Computed values

formula & space group & expt. & method & remark & result \\
\hline
AlGaMnSe$_4$ & I-4 & - & r²SCAN+rVV10 & - & quadrupole coupling size (Ga) 2.21 MHz; highest NQR line (Ga) 1.11 MHz; field gradient Vzz (Al) 0.35 ×10²¹ V/m²; field gradient's asymmetry (Al) 0.00; quadrupole coupling size (Al) 1.23 MHz; highest NQR line (Al) 0.370 MHz \\
RuPtP & Pnma & - & r²SCAN & - & states at the Fermi level 0.31 per eV per atom \\
VScLiF$_6$ & P4$_2$nm & - & r²SCAN+U & - & effective density of valence states at 300 K 1.2e+21 per cm³; distance to the next valence band of its spin 0.00 eV \\
CaEuCN$_2$Br$_2$ & Cm & - & r²SCAN & - & gap slope with pressure -42.8 meV/GPa; computed gap slope with log volume 1.72 eV; computed least direct gap slope with log volume 1.64 eV; log moment slope with log volume 0.00; hydrostatic bulk modulus 40.2 GPa \\
Ca3ZnGa3Ge2 & P-62m & - & r²SCAN & - & energy of formation -0.5 eV per atom \\
Be$_{12}$Co & I4/mmm & - & r²SCAN & - & field gradient Vzz (Co) 0.39 ×10²¹ V/m²; field gradient's asymmetry (Co) 0.00; quadrupole coupling size (Co) 3.98 MHz; highest NQR line (Co) 0.853 MHz \\
C$_{17}$H$_{13}$BrN$_4$O$_2$ & P-1 & - & r²SCAN+rVV10 & - & mean Bader basin volume (C) 9.0 Å³; mean Bader basin volume (H) 6.1 Å³; mean Bader basin volume (O) 16.9 Å³; mean Bader basin volume (N) 14.9 Å³; mean Bader basin volume (Br) 34.3 Å³ \\
InCo$_4$S$_8$ & F-43m & - & r²SCAN & - & band centre from the Fermi level (filled shells, S 3p) -3.43 eV \\
saltonseaite (MnNaK$_3$Cl$_6$) & - & - & r²SCAN+U+rVV10 shifted to the HSE06 gap & - & refractive index at 589 nm (across c) 1.65; refractive index at 589 nm (along c) 1.66 \\
AlCd$_2$AgSe$_4$ & I-42m & - & r²SCAN+SOC & - & valence split off energy 0.25 eV; valence spin splitting 37 meV; valence spin splitting coefficient α 0.32 eV Å; conduction spin splitting 0.00 meV \\
InCuZr & P-62m & - & r²SCAN & - & plasma frequency 1.35 eV; rms Fermi velocity 1.82 ×10⁵ m/s; resistivity times mean free path 55.5 ×10⁻¹⁶ Ω m²; lowest plasma frequency 1.30 eV; highest plasma frequency 1.45 eV; resistivity times mean free path along best axis 55.2 ×10⁻¹⁶ Ω m² \\
Na2Co(SeO4)2·2H2O & P-1 & - & r²SCAN+U & - & elastic constant (C24) 4.9 GPa; elastic constant (C25) 1.6 GPa; elastic constant (C26) 6.6 GPa; elastic constant (C34) 9.3 GPa; elastic constant (C35) -2.1 GPa; elastic constant (C36) -1.0 GPa \\
Tl$_2$IF & Pnma & - & r²SCAN+rVV10 & - & electrons per atom (filled shells, Tl 6s) 1.8; band centre from the valence band top (filled shells, Tl 6s) -3.52 eV; electrons per atom (filled shells, Tl 6p) 0.8; band centre from the valence band top (filled shells, Tl 6p) -3.38 eV; electrons per atom (filled shells, I 5p) 5.2; band centre from the valence band top (filled shells, I 5p) -1.26 eV \\
MoCoTeO$_6$ & P2$_1$2$_1$2 & - & r²SCAN+U+rVV10 & - & electron mass (along a) 0.98 m_e; electron mass (along b) 1.5 m_e; electron mass (along c) 23 m_e \\
V5Se2S6 & C2/m & - & r²SCAN & - & magnetisation 0.44 T \\
TlKCs$_2$O$_3$ & C2/m & - & r²SCAN+rVV10 & - & energy above hull 23 meV/atom; cohesive energy 3.18 eV/atom; density 5.70 g/cm³; formation energy with spin-orbit coupling -1.261 eV/atom \\
KLiTiS3 & C2/c & - & r²SCAN shifted to the HSE06 gap & - & refractive index at 589 nm (along a) 2.60; refractive index at 589 nm (along b) 2.65; refractive index at 589 nm (perpendicular to the ab plane) 3.22 \\
C$_{15}$H$_{12}$FN$_3$O & P2$_1$ & - & r²SCAN+rVV10 & - & mean electron mass 5.50 electron masses \\
LaPb$_2$KSe$_4$ & P2/m & - & r²SCAN+rVV10 shifted to the HSE06 gap & - & refractive index at 589 nm (at 53° from c) 3.15; refractive index at 589 nm (along b) 3.24; refractive index at 589 nm (at 34° from a) 3.37 \\
SrAu2Zn2In & P-3m1 & - & r²SCAN & - & energy of formation -0.5 eV per atom \\
VMgCsBr$_6$ & C2 & - & r²SCAN+U+rVV10 & - & electron density of states mass 3.8 m_e; effective density of conduction states at 300 K 1.9e+20 per cm³; distance to the next conduction band of its spin 1.28 eV; distance to the conduction bottom of the other spin 1.26 eV; hole mass 14 m_e; hole density of states mass 7.3 m_e \\
Ni$_{15}$Mg$_2$La$_2$ & R-3m & - & r²SCAN & - & net moment 0.3 μB per atom \\
InCe$_2$KBr$_8$ & P2/m & - & r²SCAN+U & - & electron density of states mass 20 m_e; effective density of conduction states at 300 K 2.2e+21 per cm³; distance to the next conduction band of its spin 0.01 eV; hole mass 2.1 m_e; hole density of states mass 1.9 m_e; effective density of valence states at 300 K 6.6e+19 per cm³ \\
Ca2PdBi2 & C2/m & - & r²SCAN+rVV10 & - & mean Bader charge (Ca) 1.38 e; mean Bader charge (Pd) -0.88 e; mean Bader charge (Bi) -0.94 e \\
IrSbBr$_6$ & C2 & - & r²SCAN+rVV10 shifted to the HSE06 gap & - & computed onset above band gap 0.26 eV; onset of direct absorption at 10 per μm 3.37 eV; direct absorption at 589 nm 0.00 per μm; efficiency of an ideal solar cell 0.5 μm thick by direct absorption 10.9 % \\
Al$_3$Ti$_2$ & P4/m & - & r²SCAN & - & mean interband ε2 from 800 to 2500 nm 37 \\
ordered MgIn$_{0.75}$Al$_{0.25}$ & P4/mmm & - & r²SCAN & - & volume 22 Å³ per atom \\
CuPdLa$_2$ & P2$_1$/m & - & r²SCAN & - & width of hyperbolic range 0.00 eV; mean interband ε2 from 800 to 2500 nm 33 \\
C$_{10}$H$_{10}$B$_2$N$_4$ & P2$_1$/m & - & r²SCAN+rVV10 & - & energy above hull 495 meV/atom; cohesive energy 4.97 eV/atom; density 1.34 g/cm³ \\
NiSr$_2$ & C2/m & - & r²SCAN+rVV10 & - & density 3.54 g/cm³ \\
FeMn$_3$V$_4$ & Pmmm & - & r²SCAN & metallic, and in good metals electrons carry most of the heat & bulk over shear modulus 1.14; longitudinal sound speed 5.68 km/s; transverse sound speed 3.61 km/s; mean sound speed 3.97 km/s; Debye temperature 499 K; minimum lattice thermal conductivity 1.3 W/(m K) \\
A15 Fe & Pm-3n & Fe (Im-3m): plasma energy 4.09 eV (by Drude fit to optical constants) & r²SCAN & - & unscreened plasma energy of free electrons 5.55 eV; lowest plasmon 9.98 eV; sunlight absorbed by an opaque piece 38 %; daylight through a 10 nm film 19 %; mean interband ε2 from 800 to 2500 nm 26 \\